| compound | space group | system | functional | remark | theoretical band gap [eV] | lab value |
|---|---|---|---|---|---|---|
| Zr2ZnAl | #139 | - | r²SCAN+SOC | - | 0.00 | - |
| MgHg2ZnTe4 | #160 | (11-20) slab, d_slab = 9.0 Å | HLE16 | - | 1.67 | - |
| Ag2GeS2Te | #44 | (0 1 0) slab, d_slab = 11.9 Å | HISS | - | 1.49 | - |
| Ta3Ag2 | #139 | (1 1 0) slab, d_slab = 4.7 Å | HISS | - | 0.00 | - |
| Au6Sn2Bi3Sb | #38 | - | DFT-HSE06 | - | 0.00 | - |
| V2MoAu | P4/mmm | (110) surface, 6.6 Å film | DFT-PBEsol | - | 0.00 | - |
| La5AgIn4 | #123 | - | r²SCAN+SOC | - | 0.00 | - |
| LiCu3ZrSe4 | P-43m | - | DFT-HSE06 | - | 2.70 | - |
| Ta5Ru6Pt | #71 | (0 0 1) slab, d_slab = 19.0 Å | DFT-HSE06 | - | 0.00 | - |
| CoPtPdNi | I-4m2 | (100) surface, 5.6 Å film | DFT-HSE06 | - | 0.00 | - |
| SrAg2InGa | #44 | - | DFT-PBEsol | - | 0.00 | - |
| Au3SnSb2 | #139 | (1 0 0) slab, d_slab = 6.0 Å | DFT-HSE06 | - | 0.00 | - |
| Ba2AgAuAs2 | #187 | (11-20) slab, d_slab = 9.1 Å | DFT-HSE06 | - | 0.93 | - |
| Fe2Pt2Ni5 | #12 | (1 0 0) slab, d_slab = 12.0 Å | vdW-DF-cx | - | 0.00 | - |
| ordered PdSe0.5Te1.5 | #4 | - | HISS | - | 0.00 | - |
| h-BN | P63/mmc | sheet, 2 layers | rMGGAC | - | 5.53 | BN (hexagonal, trilayer, P63/mmc): band gap 6.2 eV (few layers, doped, 3 layers, 4.7 K, scanning tunnelling spectroscopy) |
| U2Pt2In | P4/mbm | (100) surface, 7.7 Å film | PBEsol+D3(BJ)-ATM | not the ground state | 0.00 | bulk U2Pt2In (U3Si2 type, P4/mbm): band gap 0 eV (a metal, no gap) |
| NbNiSn | #216 | (1 1 0) slab, d_slab = 12.6 Å | DFT-PBEsol | - | 0.00 | - |
| MgHgI2 | R-3m | - | sX-LDA | - | 2.69 | - |
| NbWNi2Ge2 | #31 | - | DFT-HSE06 | - | 0.00 | - |
| Ca2LaPt2 | #139 | - | DFT-HSE06 | - | 0.00 | - |
| TiNiCu2 | - | (010) surface slab, around 8 Å in thickness, indices relative to the ordered structure's axes, outermost Cu exchanged for Pt | DFT-r2SCAN | - | 0.00 | - |
| Pd2AuCu3 | #123 | (1 1 0) slab, d_slab = 4.3 Å | HSE12s | - | 0.00 | - |
| YMn4Si2 | #65 | (1 0 0) slab, d_slab = 9.6 Å | DFT (LDA) | - | 0.00 | - |
| Fe3Ni3Pd2 | #65 | - | DFT-PBEsol | - | 0.00 | - |
| Cu6V2S4TeSe3 | #8 | - | DFT-PBEsol | - | 0.74 | - |
| Pd3Se | #63 | (1 1 0) slab, d_slab = 9.1 Å | DFT-HSE06 | - | 0.00 | - |
| Ca3InGa | #63 | (0 0 1) slab, d_slab = 7.9 Å | HSEsol | - | 0.00 | - |
| La2Rh2Au | #127 | (1 0 0) slab, d_slab = 3.7 Å | HSEsol+SOC | - | 0.00 | - |
| LaSc2Ga2 | #139 | (1 0 0) slab, d_slab = 8.8 Å | DFT-HSE06 | - | 0.00 | - |
| SrCaPtLi | #8 | - | SCAN | - | 0.00 | - |
| Sb2Se2S | #8 | - | GW (G0W0 from HSE06) | - | 0.82 | Sb2Se2S (alloy, Pnma): band gap 1.25 eV (nanostructure, optical absorption) |